Calculations on Ni6BAs2 in P-62m with MACE-MPA-0 (machine-learned potential) yield a bulk modulus B0 of 180 GPa.
With GW (G0W0@PBE), we obtain for wurtzite CdTe in P63mc a calculated direct band gap of 1.491 eV. In experiments on CdTe (wurtzite, P63mc), the band gap is 1.53 eV (nanostructure, micro-photoluminescence).
Calculations on SrAl2HfO6 in P4/mmm with GGA-PBE yield a lowest optical-branch frequency at the BZ center (negative for an imaginary mode) of -217.2 cm^-1, an average electronic part of the relative permittivity of 4.892, a zero-frequency electronic refractive index (directional average) of 2.212 and a birefringence n∥ − n⊥ relative to the optic axis of -0.179.
Calculations on Mn2FeCo in P4/mmm (+2% uniaxial strain along [001]) with LDA (VWN) yield a DOS(EF) of 1.089 states/eV per atom, an average electron speed at the Fermi level of 2.200 10⁵ m/s, a spin polarisation of the electronic states near the Fermi level of 72.17 % and a max. atomic spin moment ms of 2.108 Bohr magnetons.
With MACE-MPA-0 (machine-learned potential), we obtain for ordered Ti2In0.5Al0.5C in P-6m2 (remark: without LO-TO splitting) a highest phonon wavenumber at q = 0 (without LO–TO splitting) of 546 cm^-1.
Calculations on Sb3Se2 in P-421m with PET-MAD-S 1.6 (machine-learned potential) yield an E_f of 0.07 eV atom⁻¹.
With PET-OMat-S (machine-learned potential), we obtain for La4PdNiO8 in C2/m (at 1.5 GPa) (remark: not the ground state) a cell volume per atom of 14.8 Å³/atom.
Calculations on Ti2Si3C5 in P3m1 (ε_[0001] = -1%, uniaxial) with GGA-PBEsol (remark: doubtful) yield a static εr of 17.9.
Calculations on an ultrathin sheet of molybdenum ditelluride (MoTe2) with GGA-PBEsol yield an orientationally averaged effective hole mass (harmonic average) of 0.692 m₀.
Calculations on GaAlSbBi in P3m1 (+1.5% biaxial strain in the (0001) plane) with GGA-PBE yield an out-of-plane strain ε⊥ for the (0001) orientation of -0.599 %.
With LDA, we obtain for Ga2NI in P3m1 (remark: doubtful: it includes the strain energy of another functional's geometry) an E_f of -0.11 eV atom⁻¹.
Calculations on TaW3S2Se6 in Pm (ε_[001] = -0.75%, uniaxial) with PBE+D3(BJ) yield a D(E) averaged from about 0.4 eV below to about 0.4 eV above EF of 0.252 states/eV per atom, an E_strained − E_unstrained of 0.349 meV per atom and a σ_uniaxial (tensile > 0) of -0.593 GPa.
Calculations on Ru2Ir2Co in R3m (ε_[0001] = +1.5%, uniaxial) with PET-OMat-S (machine-learned potential) yield an E_strained − E_unstrained of 4.714 meV per atom and a σ_uniaxial (tensile > 0) of 7.232 GPa.
Calculations on P-copper tungsten sulfide with LDA yield an average electronic part of the relative permittivity of 6.510.
Calculations on zinc-blende GaN in F-43m with GGA-PBE yield a Hill-averaged shear modulus GH of 100.5 GPa, a Hill Young's modulus EH of 251.8 GPa, a C11 of 249.9 GPa, a C12 of 129.8 GPa and a C44 of 141.8 GPa. Experiment gives it a C11 of 285 GPa (4.7 K, picosecond acoustics). Experiment gives GaN (F-43m) a Young's modulus of 293 GPa (film, Berkovich nanoindentation), a C12 of 149 GPa (film, 515 nm, 295 K, surface Brillouin scattering) and a C44 of 157.7 GPa (film, 515 nm, 295 K, surface Brillouin scattering). Experiment gives GaN (P63mc) a shear modulus of 120 GPa (isotropic average).
Calculations on SnSi3O8 in P3 (on the lattice of GeSi3O8) with r²SCAN yield an effective mass of electrons of 0.70 m₀.